Calculated properties

Ag$_2$ZnSnS$_4$ (silver zinc tin sulfide) (I-42m) ((001) biaxial strain, ε = +0.5%) was studied in r²SCAN+rVV10, where its mean atomic volume equals 22.6 Å³/atom.

Within PET-OMat-S (machine-learned potential), Na2LaBiTe2S2 (P2/m) is found to have a mean atomic volume of 30.4 Å³/atom.

Within HSE06, Mg$_2$PbZnSe$_4$ (I-42m) is found to have a mean atomic volume of 28.4 Å³/atom.

AuGeAs$_2$ (C2/m) ((010) biaxial strain, ε = +1.5%) was studied in optB88-vdW, where its mean atomic volume equals 21.2 Å³/atom.

Within r²SCAN, Tl$_4$Au$_4$Se$_2$TeS (Imm2) is found to have a mean atomic volume of 30.0 Å³/atom.

ZrRh$_2$Ni (P4/mmm) was studied in GAM, where its mean atomic volume equals 15.0 Å³/atom.

tetragonal platinum monosulfide ((100) biaxial strain, ε = -3%) was studied in GFN1-xTB (tight binding), where its mean atomic volume equals 18.4 Å³/atom. Experimentally, unstrained PtS (P42/mmc) has a volume of 18.36 Å³/atom (diffraction).

SnGe$_8$Si$_3$ (P3m1) was studied in LDA, where its mean atomic volume equals 22.4 Å³/atom.

Within BLYP, AgIn$_5$S$_4$Se$_4$ (P-42m) is found to have a mean atomic volume of 31.1 Å³/atom.

Within PBEsol, Li$_2$ScTlS$_2$Se$_2$ (P1) (-0.75% axial strain in the [010] direction) is found to have a mean atomic volume of 24.4 Å³/atom.

Within rVV10, GaSbSeTe2 (C2/m) is found to have a mean atomic volume of 31.9 Å³/atom.

Within HSE06, LaYFe$_2$Ge$_2$Si$_4$ (Amm2) is found to have a mean atomic volume of 16.6 Å³/atom.

Within PBEsol, HfAu$_2$ (I4/mmm) is found to have a mean atomic volume of 18.0 Å³/atom.

Li$_2$Ga$_2$S$_3$Se (C2) was studied in r²SCAN, where its mean atomic volume equals 20.8 Å³/atom.

La$_3$Y$_3$Bi$_3$Te$_2$Se (Cm) (at a pressure of 1 GPa) was studied in PET-MAD-S 1.6 (machine-learned potential), where its mean atomic volume equals 31.3 Å³/atom.

Within PBEsol, VCrIr$_3$Co$_3$ (P-6m2) is found to have a mean atomic volume of 12.1 Å³/atom.

Ta$_2$VMo (Fm-3m) was studied in BLYP, where its mean atomic volume equals 17.0 Å³/atom.

RbKLi2S2 (P4mm) was studied in WC, where its mean atomic volume equals 22.3 Å³/atom.

BSiPN$_4$ (R3) ((10-10) biaxial strain, ε = +1.5%) was studied in PBEsol+D3, where its mean atomic volume equals 12.2 Å³/atom.

Y$_6$LuScO$_2$ (Fm-3m) was studied in rVV10, where its mean atomic volume equals 23.6 Å³/atom.

Sb$_2$O$_2$Se (I4/mmm) was studied in PBEsol, where its mean atomic volume equals 16.5 Å³/atom.

BaBiPO$_6$ (P312) was studied in r²SCAN, where its mean atomic volume equals 14.6 Å³/atom.

Within PET-OMat-S (machine-learned potential), BaSr2ZrAl2O9 (P-3m1) (+0.5% biaxial strain in the (0001) plane) is found to have a mean atomic volume of 12.7 Å³/atom.

Cu2ScAlS3Se (P1, #1) was studied in r²SCAN, where its mean atomic volume equals 20.3 Å³/atom.